crystal  symmetry  case  experimental value  theory  calculated band-gap energy [eV]
sphalerite-type CdTe  -  +2% biaxial strain parallel to (111), zero out-of-plane strain  unstrained CdTe (β, F-43m): band gap 1.44 eV (300 K)  DFT (PBE)  0.4
rhombohedral LaAlO3  R-3c  +2% biaxial strain in the (11-20) plane  unstrained LaAlO3 (rhombohedral perovskite, R-3c): band gap 5.5 eV (single crystal, 300 K, VUV optical absorption)  HSE06@PBE  5.2
C1 Ge1 Sn2  Pmm2  -  -  DFT-LDA  0.0
Hf1 Nb1 Si4 Ti2  Pmmm  pressure: 6 GPa  -  DFT (PBE)  0.0
H1 I2 K3  P4/mmm  constrained to the Rb3HI2 lattice  -  HSE06@PBE  4.2
C3 Si2  R3m  +1.5% biaxial strain parallel to (0001), zero out-of-plane strain  -  GFN1-xTB (tight binding)  1.1
Nb1 O6 Pb2 Sb1  Amm2  +2.4% biaxial strain parallel to (001), zero out-of-plane strain  -  HSE06@PBE  1.5
Ge2SiN4  R3m  +4.5% biaxial strain in the (11-20) plane, other dimensions held  -  optB88-vdW  1.4
S5 Se3 Sn4  Cm  (001) in-plane biaxial strain of -0.8%  unstrained SnS1.25Se0.75 (alloy, P-3m1): optical gap 1.71 eV (300 K, piezoreflectance)  DFT (PBEsol)  0.4
CoFe  Cmm2  +1.5% biaxial strain in the (010) plane  unstrained CoFe (phase not stated): band gap 0 eV (metallic, no gap)  DFT (PBEsol)  0.0
Pd  Fm-3m  -1% biaxial strain in the (110) plane  unstrained Pd (Fm-3m): band gap 0 eV (a metal, no gap)  r2SCAN meta-GGA  0.0
Al1 N3 Sc2  P-3m1  -  -  GW (G0W0@PBE)  1.3
Nb1 S4 Ti1  P-6m2  [11-20]–[1-100] shear strain: +1.12%  -  r2SCAN+rVV10  0.0
As3 O8 Y1  Cm  -  -  LAK  1.8
Ge1 Si2 Sn1  Pmm2  uniaxial strain ε = +2% along [001]  -  revTPSS  0.0
NaNO2  Imm2  -  optical gap 3.14 eV (single crystal, 298 K, approximate, optical absorption edge)  DFT (PBE)  2.4